First-principles data

Task: estimate the GGA-PBEsol result for MgGeO3 [C2/m, no. 12] (-1.5% biaxial strain in the (001) plane).
Answer: V/N 10.0 Å³ per atom
Experimentally, unstrained MgGeO3 (C2/c) has a volume of 10.88 Å³/atom (293 K, diffraction).

Q: What does GGA-PBE give for Pd2LaSi2 [I4/mmm, no. 139] (-0.75% biaxial strain in the (001) plane)?
A: The strain component in the direction normal to (001) is 0.750 %.

Q: What does MACE-MPA-0 (machine-learned potential) give for In2RbCsBrCl5 [Imm2, no. 44]?
A: The ΔHf is -1.53 eV atom⁻¹.

Q: What does GGA-PBE give for rhombohedral TiBaO3 [R3m, no. 160] (+1.6% uniaxial strain along [0001])?
A: The average electron effective mass is 1.71 m_e.
As measured, unstrained TiBaO3 (P4mm) has an electron mass of 6.5 m_e.

Q: What does GGA-PBEsol give for AlMn2ScC [P4/mmm, no. 123] (spins ferromagnetic)?
A: The vt (polycrystal) is 4.139 km/s and the Debye temperature derived from elastic moduli is 589.0 K.

Task: estimate the HSE06@PBE result for GaInS2 [P-3m1, no. 164].
Answer: calculated bandgap 1.79 eV

Q: What does r2SCAN meta-GGA give for Hg2SeTe [R-3m]?
A: The electronic DOS in a window of about ±0.2 eV centered on the Fermi energy is 0.540 states/eV per atom and the average vF is 6.367 10⁵ m/s.

Q: What does HSE06@PBE give for langasite-type Ba3Ga3Si2TaO14?
A: The calculated bandgap is 5.77 eV.

Task: estimate the r²SCAN+rVV10 result for Sc5Al3N8 [R-3m] (at 4 GPa).
Answer: hole effective mass (harmonic mean over directions) 0.445 m_e

Task: estimate the DFT-LDA result for alpha-SnSe [Pnma] (-0.8% biaxial strain in the (100) plane).
Answer: calculated bandgap 0.32 eV
Experimentally, unstrained SnSe (Pnma) has a band gap of 0.9 eV (approximate).

Q: What does SevenNet-0 (machine-learned potential) give for VKOSe [Pmm2, no. 25] (remark: doubtful: it relaxed to a cell whose proportions differ from the given one's by over 8%)?
A: The V/N is 23.5 Å³ per atom.

Task: estimate the GGA-PBE result for an isolated sheet of MoW2S5Se (+1% uniaxial strain along a shortest lattice vector, other dimensions held) (remark: doubtful).
Answer: ionization potential 5.81 eV

Task: estimate the GGA-PBEsol result for Al5NiW2 [P4/mmm, no. 123].
Answer: lattice constant a 3.742 Å, unit-cell parameter c 8.158 Å, calculated density 8.161 g/cm^3 and average distance from each atom to its closest neighbor 2.646 Å

Task: estimate the GGA-PBEsol result for Ti7HfSi8 [Pmmm, no. 47] (-1.6% uniaxial strain along [010]).
Answer: electronic DOS in a window of about ±0.4 eV centered on the Fermi energy 0.599 states/eV per atom, E(ε) − E(0) 1.989 meV per atom and axial stress under uniaxial loading (tensile positive) -2.688 GPa

Task: estimate the DFT-LDA result for Pd2Ni2Si3Ge [Pm, no. 6] (on the lattice of Pt2Pd2Si3Ge).
Answer: electronic DOS in a window of about ±0.2 eV centered on the Fermi energy 0.349 states/eV per atom

Q: What does GW (G0W0@LDA) give for PbFCl-type BaHCl?
A: The calculated bandgap is 5.41 eV.

Q: What does PW91 give for Sn2Cu3Ag3 [Pmm2, no. 25] (at 10 GPa)?
A: The electronic DOS in a window of about ±0.2 eV centered on the Fermi energy is 0.256 states/eV per atom.

Task: estimate the GGA-PBE result for SnZr4Hf3 [Pmm2, no. 25] (+3% uniaxial strain along [001]).
Answer: V/N 23.1 Å³ per atom

Task: estimate the GFN1-xTB (tight binding) result for a sheet of ZrTiS2Se2 (+2% uniaxial strain along a shortest lattice vector).
Answer: calculated bandgap 0.21 eV

Q: What does GGA-PBE give for fluorite-type NiSi2 (+0.75% biaxial strain in the (001) plane)?
A: The lowest zone-centre optic mode frequency (negative when imaginary) is 292.9 cm⁻¹.

Task: estimate the r2SCAN meta-GGA result for SnCr3O [P-4m2, no. 115].
Answer: electronic DOS in a window of about ±0.4 eV centered on the Fermi energy 0.550 states/eV per atom and largest single-site spin moment (m_max) 3.434 Bohr magnetons

Task: estimate the GGA-PBEsol result for HgCs2I4 [P21, no. 4].
Answer: average electron effective mass 0.42 m_e

Q: What does PW91 give for NbScO4 [P-4m2, no. 115] (at 12 GPa)?
A: The hole effective mass (harmonic mean over directions) is 1.135 m_e.

Task: estimate the GGA-PBE result for TbP [I4/mmm, no. 139].
Answer: calculated bandgap 0.00 eV